DFT results

crystal; symmetry; system; method; remark; result; measured
CuSnO2; No. 129; -; SCAN; -; DOS within ~0.2 eV of EF 0.343 states/eV per atom; -
NaLaBiI; P4/mmm; -; PBE+D3; doubtful; "shear modulus (VRH average) 17.39 GPa; polycrystalline Young's modulus (Hill) 44.83 GPa; elastic stiffness coefficient c11 57.85 GPa; elastic stiffness coefficient c12 46.41 GPa; elastic stiffness coefficient c13 8.21 GPa; elastic stiffness coefficient c33 78.72 GPa"; -
Sb2SSeTe; R3m; -; PBE+D3(BJ); doubtful; static k value 119; -
Cd2STe; P3m1; +1.5% biaxial strain in the (0001) plane; hybrid DFT (HSE06); -; calculated smallest direct gap 0.735 eV; -
rutile niobium(IV) oxide; No. 136; -; MACE-MPA-0 (machine-learned potential); -; atomic volume 12 Å^3/atom; NbO2 (I41/a): volume = 11.59 Å³/atom (diffraction)
LaRu2Ge2; No. 139; (110) biaxial strain, ε∥ = +2%, ε⊥ = 0; DFT-PBEsol; -; lowest optical phonon frequency at Γ (imaginary shown as negative) 92.66 1/cm; -
Mn3Ni3GeP2; No. 174; -; SevenNet-l3i5 (machine-learned potential); -; formation energy -0.5 eV atom⁻¹; -
GaSBr; -; 2D sheet, biaxially strained in plane by +1%; PET-MAD-S 1.6 (machine-learned potential); without LO-TO splitting; highest optical phonon frequency at Γ 362 1/cm; -